DFT results

Compound	Space group	Case	Functional	Remark	Result	lab value
NdCo8As2	No. 12	-	DFT-PBE	-	unit-cell edge length a 10.92 Å; b-axis lattice constant 3.780 Å; c-axis length 8.908 Å; interaxial angle β in the conventional cell 126.4 deg	-
SrHfO2	No. 160	-	MACE-MPA-0 (machine-learned potential)	without LO-TO splitting	top zone-centre optical mode 536 1/cm	-
beta-NaS	-	(0001) biaxial strain, ε = -0.5%	DFT-PBEsol	-	lowest zone-center optical phonon frequency (negative if imaginary) 63.97 1/cm	-
Nb3WO8	P2/m	-2% uniaxial strain along [010]	DFT-PBEsol	-	unit-cell edge length a 4.968 Å; b-axis lattice constant 2.760 Å; c-axis length 9.954 Å; D_calc 7.184 g/cc; ⟨dNN⟩ 1.991 Å; minimum distance from O to its nearest neighbors 1.958 Å	-
anatase-type ZrO2	-	-	PBE0@PBE	-	calculated band gap Eg 6.56 eV	ZrO2 (phase not stated): band gap = 5.8 eV
Ca3P2	No. 164	+2% [11-20] uniaxial strain, lateral dimensions fixed	PBE0	-	calculated Eg (direct) 2.934 eV	-
ZrTiPt2Si4	Pm	-0.75% biaxial strain in the (010) plane	DFT-PBE	-	unit-cell edge length a 5.217 Å; b-axis lattice constant 4.087 Å; c-axis length 5.704 Å; D_calc 8.760 g/cc; ⟨dNN⟩ 2.577 Å; minimum distance from Pt to its nearest neighbors 2.531 Å	-
AlBP2	No. 12	-	PET-MAD-S 1.6 (machine-learned potential)	-	volume per atom 14.7 A^3/atom	-
ordered Na0.5Li0.5ScHf2O6	No. 6	-	hybrid DFT (HSE06)	-	calculated band gap Eg 5.80 eV	-
SnGeSi	No. 12	(001) biaxial strain, ε = -0.5%	SevenNet-l3i5 (machine-learned potential)	-	strain energy 0.364 meV atom⁻¹; average of the two in-plane principal stresses (tension taken as positive) -0.450 GPa	-
BiInSe3	-	sheet, +0.75% biaxial strain in its plane	DFT-PBEsol	-	lowest zone-center optical phonon frequency (negative if imaginary) 31.48 1/cm	-
hexagonal NiS	-	-	CHGNet 0.3.0 (machine-learned potential)	-	volume per atom 13.3 A^3/atom	volume = 13.60 Å³/atom (diffraction)